First-principles data

Q: What does HSE06+D3 give for Li$_{2}$SiTeS$_{2}$ [Cmc2$_{1}$]?
A: The calculated least direct gap is 3.35 eV, the calculated band gap with spin-orbit coupling is 3.26 eV, the density is 3.07 g/cm³ and the energy above competing phases is 23 meV/atom.

Q: What does r2SCAN give for the B31 RhGe(001) surface?
A: The work function is 4.55 eV.

Q: What does r2SCAN+rVV10 give for the (001) face of cesium iridium boride (CsIr$_{2}$B$_{2}$) [I4/mmm]?
A: The surface energy is 0.45 J/m².

Q: What does HSE06 give for Na2ZnSi5 [I-42d]?
A: The calculated least direct gap is 1.39 eV.

Q: What does r2SCAN give for MgTa2C [P-3m1]?
A: The bulk modulus is 143 GPa.

Task: estimate the r2SCAN result for intermetallic TiRu$_{4}$Ga$_{3}$ [I4/mmm].
Answer: net moment 0.00 μB per atom

Task: estimate the r2SCAN result for the (210) surface of Ca3SiO [Pm-3m].
Answer: surface energy 1.13 J/m²

Task: estimate the r2SCAN result for intermetallic Co$_{5}$Ir [R3m].
Answer: volume 11.7 Å³ per atom

Q: What does r2SCAN give for In$_{2}$Ba$_{2}$Si$_{3}$O$_{10}$S [Pca2$_{1}$]?
A: The shear modulus is 45 GPa and the Young's modulus is 115 GPa.

Task: estimate the r2SCAN result for gallium oxide (GaO) [C2/m] (spin polarization neglected).
Answer: density 5.26 g/cm³, cohesive energy 4.38 eV/atom and states at Fermi level 0.117 per eV per atom

Task: estimate the r2SCAN+U+rVV10 result for Cu9O8(O2) [P-1].
Answer: bulk modulus 123 GPa

Q: What does HSE06 give for PaTcTe6SO16(SO4)3 [P1]?
A: The calculated band gap is 2.67 eV.

Q: What does r2SCAN+rVV10 give for CuTe2 [P-3m1]?
A: The density is 7.59 g/cm³, the energy above competing phases is 31 meV/atom, the cohesive energy is 3.06 eV/atom and the states at Fermi level is 0.50 per eV per atom.

Q: What does DD-r2SCANH give for K15N16O16ClF32 [P1]?
A: The calculated band gap is 7.25 eV.

Task: estimate the r2SCAN, against HSE06's band edges result for a H interstitial defect (H$_\text{i}$) in calcium lead magnesium telluride (CaPbMgTe$_{3}$) [C2/m].
Answer: defect's donor level, below the conduction-band bottom 0.97 eV, defect's acceptor level, above the valence-band top 0.85 eV, defect's deepest level, from the nearer band edge 0.85 eV and formation energy of interstitial H⁺ at the valence-band top, from H2 gas 1.09 eV

Task: estimate the r2SCAN+U+rVV10 result for CuSiO3 [P2/m].
Answer: net moment 0.00 μB per atom

Task: estimate the r2SCAN result for hafnium niobium carbide (HfNb$_{2}$C$_{3}$) [P-3m1].
Answer: shear modulus 212 GPa and Young's modulus 511 GPa

Task: estimate the r2SCAN+rVV10 result for the (100) surface of Mg4ZnO5 [C2/c].
Answer: ionization potential 4.77 eV

Task: estimate the r2SCAN result for the intermetallic YZrRe$_{2}$Os$_{2}$(110) surface [Cmc2$_{1}$].
Answer: surface energy 2.51 J/m²

Task: estimate the r2SCAN+rVV10 result for Sr9Sb2Te6 [P-4m2].
Answer: energy of formation -1.77 eV per atom

Task: estimate the r2SCAN+rVV10 result for AlZr2Te2 [I4/mmm].
Answer: energy of formation -0.67 eV per atom

Q: What does the study of a defect (r2SCAN, against HSE06's band edges) give for a H interstitial defect (H$_\text{i}$) in ferroelectric perovskite TiCdO$_{3}$ [Pna2$_{1}$]?
A: The defect's formation energy in mid-gap, under the growth that favours it is 0.27 eV.

Task: estimate the PBEsol result for lithium zinc titanium oxide (Li$_{2}$ZnTi$_{3}$O$_{8}$) [P2$_{1}$3].
Answer: energy of formation -2.73 eV per atom

Task: estimate the SCAN result for AgSbO$_{3}$ [Pmma].
Answer: calculated least direct gap 0.58 eV and calculated band gap with spin-orbit coupling 0.27 eV
When AgSbO3 (Fd-3m) is measured, the band gap is 2.3 eV (powder, spectroscopic ellipsometry). When AgSbO3 (phase not stated) is measured, the band gap is 2.3 eV.